PBEsol+SOC predicts that MnPdTe (R3m) has a largest on-site spin moment of 4.076 Bohr magnetons and a magnitude of the largest atomic orbital magnetic moment of 0.021 Bohr magnetons.
HSE06 predicts that tetragonal iron niobium oxide FeNb2O6 (P42/mnm) has a largest on-site spin moment of 3.627 Bohr magnetons. When FeNb2O6 (Pbcn) is measured, the ordered moment is 3.87 μB (for Fe, 4.2 K).
HSE06 gives monoclinic Ru4Ag2CuNi5 intermetallic (Cm) (Cm order with 22% unlike pairs) a largest on-site spin moment of 2.005 Bohr magnetons.
BLYP gives MgMn3SeSTe2 (Cm) (on the lattice of MgCd3SeSTe2) a largest on-site spin moment of 4.716 Bohr magnetons.
HSE06 predicts that rutile O2V (spins up-up-down-down) has a largest on-site spin moment of 0.981 Bohr magnetons.
r2SCAN+rVV10 predicts that trigonal molybdenum vanadium telluride MoVTe4 (P-3m1) has a largest on-site spin moment of 1.215 Bohr magnetons.
AM05 gives hexagonal chromium tin oxide CrSnO2 (P63/mmc) (spins 90° spiral) a largest on-site spin moment of 2.836 Bohr magnetons and an E − E(FM start) of 1.708 meV per Cr atom.
HSE06 predicts that tetragonal BrCs2F6Fe (I4/mmm) (-2.4% uniaxial strain along [110]) has a largest on-site spin moment of 4.321 Bohr magnetons, an E_strain of 1.816 meV per atom and a uniaxial stress σ (positive in tension) of -0.993 GPa.
r²SCAN gives hexagonal O3Tb2 (+2% biaxial strain in the (0001) plane) a largest on-site spin moment of 5.837 Bohr magnetons, an E_strain of 9.029 meV per atom and a mean biaxial stress (tension positive) of 5.218 GPa.
LDA predicts that Cr3Zn3O8 (R-3m) (spins 120° order) has a largest on-site spin moment of 2.063 Bohr magnetons.
r²SCAN gives hexagonal potassium manganese zinc fluoride K3MnZn2F9 (P63/mmc) a largest on-site spin moment of 4.610 Bohr magnetons.
B3LYP gives orthorhombic magnesium manganese oxide MgMnO3 (Cmcm) (remark: not the ground state) a largest on-site spin moment of 2.629 Bohr magnetons. As measured, MgMnO3 (R-3) has an ordered moment of 2.527 μB (for Mn, 3 K, powder neutron diffraction).
PBEsol+U gives Sr2CuF6 (Cmce) a largest on-site spin moment of 0.739 Bohr magnetons.
mBJ predicts that CoNb2O6 (C2/m) has a largest on-site spin moment of 2.820 Bohr magnetons.
WC predicts that trigonal rubidium sodium molybdenum fluoride RbNaMoF6 (P312) has a largest on-site spin moment of 1.643 Bohr magnetons.
rVV10 predicts that rhombohedral manganese sulfide MnS2 (R-3m) (on the lattice of TiS2) has a largest on-site spin moment of 2.927 Bohr magnetons. When unstrained MnS2 (pyrite, Pa-3) is measured, the ordered moment is 5 μB (for Mn).
r2SCAN+SOC gives Lu2CrAlO6 (P4/mmm) (remark: not the ground state) a largest on-site spin moment of 2.717 Bohr magnetons and a magnitude of the largest atomic orbital magnetic moment of 0.020 Bohr magnetons.
vdW-DF-cx gives trigonal thallium nickel rhodium chloride TlNiRhCl6 (P-31m) a largest on-site spin moment of 1.407 Bohr magnetons.
HSE06 predicts that AgFe2SbTe4 (Aem2) (remark: not the ground state) has a largest on-site spin moment of 3.590 Bohr magnetons.
r²SCAN gives Cr2CdC (Cm) (spins 120° spiral) (remark: doubtful) a largest on-site spin moment of 1.897 Bohr magnetons and an E − E(FM start) of -87.01 meV per Cr atom.
HSE06 gives trigonal vanadium molybdenum oxide V2MoO6 (P-31m) a largest on-site spin moment of 1.587 Bohr magnetons.
PBEsol gives monoclinic lanthanum iron aluminum oxide La2FeAlO6 (C2/m) (+2% biaxial strain in the (001) plane) a largest on-site spin moment of 3.960 Bohr magnetons, an E_strain of 9.170 meV per atom and a mean biaxial stress (tension positive) of 6.488 GPa.
LDA gives orthorhombic vanadium sulfide VS (Cmcm) (on the lattice of VSe) a largest on-site spin moment of 2.618 Bohr magnetons.
LDA+U gives Ruddlesden-Popper FeO4Sr2 (spins up-down-up-down) a largest on-site spin moment of 3.487 Bohr magnetons. Measurements on FeO4Sr2 (I4/mmm) find an ordered moment of 2.65 μB (for Fe, 1.8 K, neutron powder diffraction).
HSE06 predicts that monoclinic BaMnO8Sb2 (C2/m) (spins up-up-down) has a largest on-site spin moment of 2.932 Bohr magnetons and an energy relative to the solution from a ferromagnetic initial guess of -2.102 meV per Mn atom.
PBEsol+U gives hexagonal CmCl3 (P63/m) a largest on-site spin moment of 6.772 Bohr magnetons.
HSE06 gives monoclinic lithium lanthanum ruthenium oxide LiLa2RuO6 (P21/c) (+2% uniaxial strain along [100]) a largest on-site spin moment of 2.131 Bohr magnetons. In the lab, unstrained LiLa2RuO6 (P21/c) shows an ordered moment of 2.2 μB (powder, for Ru, neutron diffraction).
TASK gives Mg3ZnV2O8 (R-3m) (+2.4% uniaxial strain along [0001]) a largest on-site spin moment of 1.116 Bohr magnetons.
WC predicts that CdCr2GeO6 (R3) has a largest on-site spin moment of 2.608 Bohr magnetons.
PBEsol gives orthorhombic uranium oxide U3O8 (Cmmm) (+2.25% biaxial strain in the (010) plane, other dimensions held) a largest on-site spin moment of 0.657 Bohr magnetons, an E_strain of 19.63 meV per atom and a mean biaxial stress (tension positive) of 8.736 GPa.
WC gives hexagonal Y3Ni2MnAl3 intermetallic (P-62m) (spins parallel) a largest on-site spin moment of 2.632 Bohr magnetons.
optPBE-vdW predicts that SrCoPdO6 (P-31m) (+2% uniaxial strain along [0001], other dimensions held) has a largest on-site spin moment of 1.105 Bohr magnetons.